First-principles data

Within HSE06@PBE, Li2NbBiO6 (R3) is found to have a calculated direct gap E_g,dir of 3.027 eV.

Sn3Ge3N8 (Pm) (-1% biaxial strain in the (001) plane) was studied in PBEsol, where its calculated direct gap E_g,dir equals 0.782 eV.

Y2ScInN4 (I4/mmm) (+1% biaxial strain in the (110) plane) was studied in PBE0, where its calculated direct gap E_g,dir equals 1.857 eV.

rhombohedral MgSiN2 (R3m) was studied in GW (G0W0@PBEsol), where its calculated direct gap E_g,dir equals 3.141 eV. When MgSiN2 (Pna21) is measured, the smallest direct gap is 6.35 eV (film, optical transmittance).

Within HSE06@PBE, tetragonal Na2TaNbO6 (sodium tantalum niobium oxide) (P4/mmm) (-4.5% strain applied along the [100] axis) is found to have a calculated direct gap E_g,dir of 3.956 eV.

Within HSE06, La2YAlO6 (P4/mmm) is found to have a calculated direct gap E_g,dir of 3.228 eV.

HgZnS2 (P3m1) was studied in vdW-DF2 (remark: doubtful: the gap is so narrow that the bands may be crossed or inverted), where its calculated direct gap E_g,dir equals 0.046 eV.

Within revPBE, tetragonal SiGeO4 (I4_1md) (-1% strain applied along the [001] axis) is found to have a calculated direct gap E_g,dir of 3.004 eV.

orthorhombic Li3AgAuH5 (lithium silver gold hydride) (Imm2) was studied in PBE+D3(BJ), where its calculated direct gap E_g,dir equals 1.228 eV.

Within HSE06, Sn2S3Se (P3m1) is found to have a calculated direct gap E_g,dir of 1.992 eV.

rhombohedral CsGeI3 (R3m) was studied in GW (G0W0@PBE), where its calculated direct gap E_g,dir equals 0.797 eV. When it is measured, the band gap is 1.6 eV.

Within HSE06, tetragonal ScSr2S3F (I4mm) (under 4.5 GPa) is found to have a calculated direct gap E_g,dir of 2.787 eV.

monoclinic HfTi2O6 (hafnium titanium oxide) (C2) was studied in HSE06, where its calculated direct gap E_g,dir equals 5.598 eV.

Within PBE0, rhombohedral PbBi2TiO6 (lead bismuth titanium oxide) (R3) ((0001) biaxial strain, ε = +1%) (remark: doubtful: the k-points may have missed a band edge, or a crossing of bands) is found to have a calculated direct gap E_g,dir of 4.078 eV.

Ge3Si3N8 (R3) (+1.5% uniaxial strain along [0001]) was studied in PBE0@PBE, where its calculated direct gap E_g,dir equals 5.028 eV.

mawbyite (H2PbFe2As2O10) (magnetic moments reversed on every other (110) plane) was studied in PBE, where its calculated direct gap E_g,dir equals 0.376 eV.